formula	symmetry	system	method	remark	result	observed
HfZrTiN3	P3m1	neutral Ti vacancy, 24-atom cell	DFT-PBEsol	-	average outward displacement of the defect's nearest neighbors 0.091 Å; displacement d_max of the most displaced host atom 0.092 Å	-
potassium lanthanum zirconium oxide (KLaZr2O6)	I-42m	-	MS2	-	electron effective mass 2.41 m₀	-
tetragonal Ba122 (1 0 1) surface	I4/mmm	3.8 Å slab	DFT-PBE	doubtful	workfunction 4.23 eV	BaFe2As2 (122-type iron arsenide, I4/mmm): work function = 1.8 eV ((001) face, photoemission spectroscopy)
Cs3SbAsI9	P3m1	-	PET-OMat-S (machine-learned potential)	-	heat of formation -1.00 eV atom⁻¹	-
TaNbAsP	Imm2	(010) surface, 8.5 Å film	DFT-PBE	-	workfunction 4.41 eV	-
Cd2Be2S3Te (11-20) surface	P3m1	5.9 Å slab	DFT-PBE	-	mean NN distance 2.271 Å; film thickness (nucleus to nucleus) 5.211 Å; closest atom–atom distance 2.026 Å	-
PtNiGeSi	Pmn21	-	PET-OMat-S (machine-learned potential)	-	V/N 14.6 Å³ per atom	-
CdSbSe3	-	neutral Se vacancy in a sheet, 30-atom cell	DFT (LDA)	doubtful	ionisation energy 5.64 eV	-
Ni-Cu compound Ni2Cu3	C2/m	-	DFT-PBEsol	-	closest atom–atom distance 2.445 Å	-
TaMo2SnSe3S5	P3m1	-	DFT-PBE	doubtful: it includes the strain energy of another functional's geometry	heat of formation -0.58 eV atom⁻¹	-
Sn2S3Se	Pmc21	sheet, 1 layer	DFT (LDA)	doubtful	ionisation energy 6.60 eV	-
La4Se3O4	Amm2	Vac_La[0] center (site 1 of 3), simulation box of 33 atoms	DFT-PBEsol	-	calculated largest energy gap near the Fermi level 1.087 eV; calculated energy gap between occupied and unoccupied states 0.000 eV	undoped La4Se3O4 (Amm2): optical gap = 1.9 eV (roughly, at an unstated temperature, by diffuse reflectance)
FeSi-type PtAl	-	-	DFT-PBEsol	-	near-Fermi-level density of states (DOS, window half-width ≈ 0.4 eV) 0.239 states/eV per atom	-
ScSbSeTe2	R3m	2D sheet, 3-layer stack	r²SCAN+D3(BJ)	doubtful	workfunction 4.04 eV	-
ZnO	-	(10-10) film, about 11 Å thick	DFT-PBE	-	cell parameter a 3.281 Å; length of lattice vector b 5.294 Å; mean NN distance 1.946 Å; geometric thickness (center to center of the outermost atoms) 9.520 Å	-
silver lead oxide (Ag5Pb2O6)	P-31m	Pb_Ag[0] center (6-fold site), simulation box of 26 atoms	DFT (LDA)	-	near-Fermi-level density of states (DOS, window half-width ≈ 0.4 eV) 0.191 states/eV per atom	-
HfSiO4	P-421m	-	PET-OMAD-S (machine-learned potential)	-	V/N 10.0 Å³ per atom	HfSiO4 (I41/amd): volume = 10.73 Å³/atom (diffraction)
SbVTe4	-	2D sheet	DFT-PBEsol	-	workfunction 4.98 eV	-
Ta-W compound TaW	C2/m	-	DFT-PBEsol	-	V/N 16.6 Å³ per atom	-
In2Al5AsSbP5	Cm	-	DFT (LDA)	-	directional harmonic mean hole mass ⟨1/m_h*⟩⁻¹ 0.363 m₀	-
KYS2	R-3m	(11-20) surface, 6.1 Å film	HSE06@PBE	-	ionisation energy 4.96 eV	-
tetragonal perovskite barium titanate	-	-	hybrid DFT (HSE06)	-	calculated largest energy gap near the Fermi level 3.320 eV; calculated energy gap between occupied and unoccupied states 3.320 eV	band gap = 3.3 eV (n-type)
diiron boride (1 0 1) surface	I4/mcm	4.8 Å slab	DFT-PBEsol	-	near-Fermi-level density of states (DOS, window half-width ≈ 0.2 eV) 0.830 states/eV per atom; spin polarization around the Fermi energy -46.91 %; maximum atom-resolved spin moment 2.388 Bohr magnetons	-
aluminum gallium hydride (AlGa3H12)	R-3m	-	DFT-PBE	doubtful	V/N 12.4 Å³ per atom	-